YGaTeO₆ in P312 | HSE06 hybrid DFT | calculated band gap 5.23 eV
KPd₃B in P6/mmm | r2SCAN meta-GGA | calculated band gap 0.00 eV
BaRh2P2 in I4/mmm | r2SCAN+rVV10 | calculated band gap 0.00 eV [experimental value: band gap 0 eV (a metal, no gap)]
Tl₄BaV₂O₈ in I4₁/a | r2SCAN+rVV10 | calculated band gap 2.97 eV
CsLi₂TlCl₄ in P4̄m2 | HSE06 hybrid DFT | calculated band gap 4.90 eV
CsCo₂NbSe₆ in C2 | r2SCAN meta-GGA | calculated band gap 0.47 eV
CaZn₂AsP in P3m1 | G0W0 with spin-orbit coupling | calculated band gap 1.55 eV
Na₂SrHgSb₂ in Pmn2₁ | HSE06 hybrid DFT | calculated band gap 0.55 eV
Pb₃Te₂Se in P3̄m1 | r2SCAN+rVV10 | calculated band gap 0.86 eV
HgCdSbBr in Pmma | HSE06 hybrid DFT | calculated band gap 1.66 eV
SiClF2 in P21/c | HSE06 hybrid DFT | calculated band gap 2.90 eV
Ba₂SeCl₂ in P3̄m1 | HSE06 hybrid DFT | calculated band gap 4.28 eV
KClO3 in Pnma | HSE06 hybrid DFT | calculated band gap 7.33 eV [experimental value: KClO3 (P21/m): band gap 8.0 eV (reflection and photoemission yield spectra)]
Na₂SnSb₂ in I4̄2d | G0W0 with spin-orbit coupling | calculated band gap 1.15 eV
CdSnTeO₆ in P312 | an optimally tuned hybrid with spin-orbit coupling | calculated band gap 3.97 eV
Ca₅Ga₅Si₃H₂ in R3m | r2SCAN meta-GGA | calculated band gap 0.00 eV
SrAlSiH in P3̄m1 | HSE06 hybrid DFT | calculated band gap 0.72 eV [experimental value: SrAlSiH (P3m1): optical gap 0.63 eV (at an unstated temperature, by optical absorption)]
BaPb₃Se₄ in I4/mmm | HSE06 hybrid DFT | calculated band gap 1.28 eV
LiSnSb in F4̄3m | r2SCAN meta-GGA | calculated band gap 0.00 eV
Dy3GaS6 in Cmc21 | HSE06 hybrid DFT (remark: 4f levels left out) | calculated band gap 3.04 eV [experimental value: band gap 2.8 eV (powder, optical absorption edge)]
RbNbOBr₄ in C2 | HSE06 hybrid DFT | calculated band gap 2.87 eV
As2Xe in P63/mmc | HSE06 hybrid DFT | calculated band gap 1.72 eV
Ti₃Se₃S in P6₃/m | r2SCAN meta-GGA | calculated band gap 0.00 eV
A15 Ta₃Sb | r2SCAN+rVV10 | calculated band gap 0.00 eV [experimental value: band gap 0 eV (A15, a metal, no gap)]